{"compound": "scandium titanium carbide (ScTi3C4)", "space_group": "#65", "system": "-3% biaxial strain in the (010) plane", "method": "DFT-PBE", "D(E) averaged from about 0.2 eV below to about 0.2 eV above EF [states/eV per atom]": 0.247, "strain energy [meV atom⁻¹]": 34.16, "average in-plane normal stress (+ tensile, − compressive) [GPa]": -18.21}
{"compound": "Ba2LaAg3O7", "space_group": "Pmmm", "method": "vdW-DF2", "average volume per atom [Å³/atom]": 17.7}
{"compound": "cadmium manganese sulfide (CdMnS2)", "space_group": "#160", "method": "DFT-PBE", "remark": "not the ground state; without LO-TO splitting", "maximum zone-center phonon frequency (no LO-TO splitting) [cm-1]": 292}
{"compound": "COZr2", "space_group": "#74", "method": "SevenNet-0 (machine-learned potential)", "ΔHf [eV atom⁻¹]": -1.71}
{"compound": "Co2PtNiSi4", "space_group": "Pm", "system": "-1.5% biaxial strain in the (001) plane", "method": "DFT-r2SCAN", "D(E) averaged from about 0.2 eV below to about 0.2 eV above EF [states/eV per atom]": 0.227}
{"compound": "4H-SiC", "space_group": "P63mc", "system": "at 2.5 GPa", "measured": "SiC (4H, P63mc) at ambient pressure: band gap = 3.2 eV (scanning tunnelling spectroscopy)", "method": "HSE06@PBE", "calculated energy band gap [eV]": 3.18}
{"compound": "δ′-NNb", "system": "+1% biaxial strain in the (0001) plane", "measured": "unstrained NNb (hexagonal): density = 8.43 g/cm³; unstrained NNb (δ', anti-NiAs type, P63/mmc): a = 2.968, c = 5.549 Å (298 K)", "method": "DFT-PBEsol", "a [angstrom]": 2.987, "lattice parameter c [angstrom]": 5.474, "mass per unit volume [g/cm3]": 8.394, "average nearest-neighbor distance ⟨dNN⟩ [angstrom]": 2.202, "min. Nb–1NN distance [angstrom]": 2.202, "maximum first-shell Nb–neighbour separation r_max [angstrom]": 2.202}
{"compound": "In3PAs2", "space_group": "I-4m2", "method": "GFN1-xTB (tight binding)", "stiffness matrix element C44 [GPa]": 21.47, "Poisson's ratio (Voigt–Reuss–Hill average)": 0.366, "hardness (Vickers, empirical estimate) [GPa]": 2.548, "polycrystalline longitudinal elastic wave velocity vl [km/s]": 3.887, "shear sound speed (polycrystalline) [km/s]": 1.788, "ΘD (elastic) [K]": 198.6}
{"compound": "hafnium titanium vanadium oxide (Hf2TiVO8)", "space_group": "#8", "method": "SevenNet-0 (machine-learned potential)", "lowest zone-center optical phonon frequency (negative if imaginary) [cm-1]": -81.55}
{"compound": "ordered Sn0.2Ge0.8Se0.6Te0.4", "space_group": "#160", "method": "DFT-PBEsol", "remark": "doubtful: the gap is so narrow that the bands may be inverted", "directionally averaged hole effective mass (harmonic mean) [mₑ]": 0.171}
{"compound": "intermetallic GaSn2", "space_group": "#225", "method": "DFT (LDA)", "remark": "doubtful", "D(E) averaged from about 0.2 eV below to about 0.2 eV above EF [states/eV per atom]": 0.633, "average vF [10⁵ m/s]": 9.759}
{"compound": "indium scandium aluminum nitride (In2Sc4AlN7)", "space_group": "#44", "method": "MACE-MPA-0 (machine-learned potential)", "average volume per atom [Å³/atom]": 11.5}